Task: estimate the rev-vdW-DF2 result for CdZnS$_{2}$ (P6$_{3}$mc).
Answer: theoretical band gap 1.26 eV

Task: estimate the DFT (PBEsol) result for Ta$_{2}$PtAl$_{5}$ (P4/mmm).
Answer: energy of formation -0.28 eV per atom

Q: What does DFT (PBEsol) give for wurtzite CdSe (P63mc) (at 1 GPa)?
A: The hole mass (harmonic mean over directions) is 0.170 m_e.
Experimentally, CdSe (P63mc) at ambient pressure has a hole mass of 0.6 m_e.

Q: What does LDA+SOC give for GaAlP$_{2}$ (P$\bar{4}$m2) (+2% biaxial strain in the (001) plane, other dimensions held)?
A: The hole mass (harmonic mean over directions) is 0.275 m_e.

Q: What does DFT-LDA give for TiSiO$_{4}$ (F$\bar{4}$3m)?
A: The elastic Debye temperature is 452.9 K.

Q: What does r2SCAN meta-GGA give for RuAgCu$_{2}$ (P4/mmm)?
A: The resistivity times mean free path, ρλ (along c) is 6.457 10⁻¹⁶ Ω m².

Task: estimate the DFT-LDA result for K (Im$\bar{3}$m).
Answer: volume 58.6 Å³ per atom
When it is measured, the volume is 71.77 Å³/atom (66 K, diffraction).

Q: What does DFT (PBEsol) give for Ca2Ge (Fm-3m)?
A: The Poisson's ratio (Hill average) is 0.228, the longitudinal speed of sound in a polycrystal is 5.009 km/s, the transverse speed of sound in a polycrystal is 2.972 km/s and the elastic Debye temperature is 315.2 K.

Q: What does PET-OMAD-S (machine-learned potential) give for hexagonal close-packed Y (at 1 GPa)?
A: The bulk modulus is 38 GPa.
As measured, Y (hexagonal, P63/mmc) at ambient pressure has a bulk modulus of 41.6 GPa (single crystal, 75 K, Reuss value from single-crystal elastic constants).

Q: What does DFT (PBE) give for HfTiC (R3m)?
A: The density of states within about 0.2 eV of the Fermi level is 0.611 states/eV per atom and the mean Fermi velocity is 3.140 10⁵ m/s.

Q: What does SCAN give for cubic BAs (F-43m)?
A: The hole mass (harmonic mean over directions) is 0.231 m_e.

Task: estimate the DFT-LDA result for SrCaO$_{2}$ (P4/mmm) (remark: doubtful: it includes the strain energy of another functional's geometry).
Answer: energy of mixing from SrO and CaO in the Fm-3m structure 55.08 meV/atom

Task: estimate the r2SCAN meta-GGA result for TiAlRu$_{2}$ (P4/mmm).
Answer: volume 13.8 Å³ per atom

Q: What does DFT (PBE) give for BaSi (Cmcm)?
A: The density of states within about 0.2 eV of the Fermi level is 0.347 states/eV per atom.

Task: estimate the DFT (PBEsol) result for InAlN$_{2}$ (P3m1).
Answer: shear modulus (Hill average) 75.76 GPa, Young's modulus (Hill average) 196.6 GPa, elastic constant C11 262.9 GPa, elastic constant C12 108.9 GPa and elastic constant C13 96.08 GPa

Task: estimate the DFT (PBEsol) result for sphalerite (ZnS).
Answer: mean lattice thermal conductivity at 300 K 41.06 W/(m K) and mean lattice thermal conductivity at 300 K with a single isotope of each element 47.54 W/(m K)
Measurements on it find a thermal conductivity of 0.26 W/(cm K) (zincblende, 300 K).